Computed values

PBE gives EuMgGa (No. 62) a volume of 25.5 Å³/atom.
r²SCAN gives ThZr2O6 (No. 15) a volume of 12.7 Å³/atom.
r²SCAN predicts that KAgSe (No. 194) has a volume of 27.3 Å³/atom. Measurements on KAgSe (P4/nmm) find a volume of 25.84 Å³/atom (diffraction).
r2SCAN+rVV10 predicts that TiSeI (No. 11) has a volume of 27.1 Å³/atom.
r²SCAN gives Mn3FeGaS6 (P63) a volume of 22.0 Å³/atom.
r2SCAN+U predicts that BeMnF4 (No. 141) has a volume of 10.7 Å³/atom.
r2SCAN+rVV10 predicts that thallous iodate (No. 160) has a volume of 17.8 Å³/atom.
PBE predicts that Ca5Ni2B4N6 (C2) (no spin) has a volume of 13.4 Å³/atom.
r2SCAN+U predicts that MnFe2O2F4 (No. 136) has a volume of 11.5 Å³/atom.
HSE06 gives KLiB2O4 (No. 31) a volume of 12.1 Å³/atom.
r2SCAN+rVV10 gives La10Ru4I5 (No. 6) a volume of 34.0 Å³/atom.
r²SCAN predicts that W3B8 (No. 69) has a volume of 9.0 Å³/atom.
HSE06 predicts that TlCu3S2 (P63/mmc) has a volume of 26.4 Å³/atom.
r2SCAN+rVV10 gives uranyl hydroxide (No. 166) a volume of 10.9 Å³/atom. Experiment gives UO2(OH)2 (Pbca) a volume of 12.59 Å³/atom (diffraction).
r²SCAN gives CaCoGe3 (No. 107) a volume of 17.8 Å³/atom.
PBE gives orthorhombic Fe3B (Pnma) a volume of 9.8 Å³/atom.
r²SCAN predicts that Mn4SeS3 (No. 44) has a volume of 17.7 Å³/atom.
r2SCAN+U predicts that La2U2O9 (No. 164) has a volume of 15.2 Å³/atom.
r²SCAN predicts that Eu2Pt2In (No. 15) has a volume of 23.8 Å³/atom.
r2SCAN+U+rVV10 gives thallium cobalt trichloride (No. 62) a volume of 23.0 Å³/atom.
r2SCAN+U predicts that BeMn2O4 (P21/c) has a volume of 9.6 Å³/atom.
vdW-DF-cx predicts that lead(II) bromide (No. 166) has a volume of 35.4 Å³/atom. Experimentally, PbBr2 (Pnma) has a volume of 30.34 Å³/atom (diffraction).
HSE06 gives germanium-II a volume of 18.6 Å³/atom. Experiment gives Ge (Fd-3m) a volume of 22.64 Å³/atom (298 K, diffraction).
vdW-DF3-opt2 predicts that PtSnS (Pca21) has a volume of 19.5 Å³/atom.